Computed values

crystal	symmetry	system	method	remark	computed band-gap energy [eV]	lab value
AgCu	P21/m	+1.5% uniaxial strain along [001]	GGA-PBEsol	-	0.00	-
AgAlSiTe₂Se₂	#1	-	r2SCAN meta-GGA	-	1.81	-
Na2CdBr4	Cmmm	-2.25% uniaxial strain along [001]	HSE06 hybrid DFT	-	4.37	-
Cd5SSeTe3	R3m	-	r2SCAN meta-GGA	-	0.57	-
K₂TlInSb₂	#8	lattice fixed to that of K₂AlInSb₂	TPSSh	-	0.57	-
SnSc₆Te₁₀	#166	(0001) in-plane biaxial strain of +3%	M08-HX	-	2.94	-
tetragonal zircon BiVO₄	-	(001) in-plane biaxial strain of +1.2%	GGA-PBEsol	-	2.61	-
CaH₂	#136	-	AM05	-	2.75	-
Sn2SiPTe2	P-4m2	on the lattice of Ti2SiPTe2	HSEsol	-	0.00	-
InGaAl₂Sb₄	#16	[010], [100] shear strain component = +1.12%	HSE06 hybrid DFT	-	0.00	-
CaFeNiSi₂	#119	ε_biax = -3% in the (001) plane, all other strains zero	HSE06 hybrid DFT	-	0.00	-
Ag₂MnGaSe₄	#39	-	r2SCAN meta-GGA	-	0.00	-
Ti₃STe₅	#156	ε_biax = +3% in the (0001) plane, all other strains zero	BEEF-vdW	-	0.00	-
CsHgTlCl₆	#149	uniaxial strain ∥ [112̄0]: +3%, transverse dimensions constant	HSE06 hybrid DFT	-	3.29	-
SnTiPtSe₆	#162	-	vdW-DF	-	0.00	-
TiMo₃	#225	at a pressure of 5 GPa	WC	-	0.00	-
Rb3NbO8	I-42m	-	evGW@r²SCAN	-	7.01	-
YOF	#194	-	MS2	-	4.28	YOF (R-3m): band gap = 7.2 eV (powder)
Co3CuAg4	P3m1	-	r²SCAN+rVV10	-	0.00	-
Pb₂CdSnS₄	#166	-	HSE06 hybrid DFT	-	0.81	-
C2H6Cd	P21/c	at 6 GPa	HSE06+D3(BJ)	-	4.84	-
ZrTi3Si3Ge	Pm	-	HSE06 hybrid DFT	-	0.00	-
PbBi2O6	P-31m	on the lattice of CaBi2O6	HSE06 hybrid DFT	-	1.01	unstrained PbBi2O6 (PbSb2O6 type, P-31m): optical gap = 1.92 eV (diffuse reflectance)
Cu₄P₃S₄	#2	(001) in-plane biaxial strain of -0.8%	B1WC	-	2.05	-
SnW₃S₃Se₅	#156	-	r²SCAN+D3(BJ)	-	0.00	-
In₇GaSb₅As₃	#156	at a pressure of 2 GPa	HSE06 hybrid DFT	-	0.00	-
Pb₂CdSn₂S₅	#160	-	evGW0@r²SCAN	-	0.45	-
Sr₂LuFeO₆	#225	(001) in-plane biaxial strain of +1%	HSE06 hybrid DFT	not the ground state	1.58	-
BaAu2Al2	P4/nmm	at 2 GPa	r2SCAN meta-GGA	-	0.00	-
Mn₅Pt	#189	-	HSE06 hybrid DFT	-	0.00	-
Ag₂Te₂Se	#12	ε_biax = -4.5% in the (001) plane, all other strains zero	HSE06 hybrid DFT	-	0.00	-
RbVBr₃	#194	under uniaxial strain of -1.5% in the [11̄00] direction	GGA-PBEsol	-	0.17	-